Calculated properties

Compound & Symmetry & System & Method & Remark & Result & observed \\
\hline
Zr3Mo3GaSn & R3 & - & GGA-PBEsol & - & lattice constant a 7.430 Å; lattice constant c 8.985 Å; density 8.698 g/cm³; mean distance to the nearest neighbour 2.644 Å; shortest distance from Sn to its first shell of neighbours 2.885 Å; longest distance from Sn to its first shell of neighbours 3.002 Å & - \\
perovskite KTO & - & initial space group R3c & MACE-MPA-0 (machine-learned potential) & - & volume 13.1 Å³ per atom & volume = 12.69 Å³/atom (298 K, diffraction) \\
ZnMgNBr & R3m & - & r²SCAN+rVV10 & - & mean electron mass 0.18 electron masses & - \\
BiAgOTe & P4/nmm & +3.38% shear deformation between [100] and [001] & GGA-PBEsol & - & energy relative to the unstrained cell 2.603 meV/atom; shear stress 1.205 GPa & - \\
ordered Ge0.25Si0.75O2 & C2 & uniaxial [010] strain of +1.6% & PBEsol+D3 & - & computed smallest direct gap 4.849 eV & - \\
GaAlAs2 & P1 & Cm order & HSE06@PBE & - & computed band gap 1.98 eV & - \\
ZnSb2P2I2 & R3m & - & r²SCAN & doubtful: it includes the strain energy of another functional's geometry & energy of formation 0.00 eV per atom & - \\
AgTe2Se & I4/mmm & - & SCAN & - & mean Fermi velocity 8.201 10⁵ m/s & - \\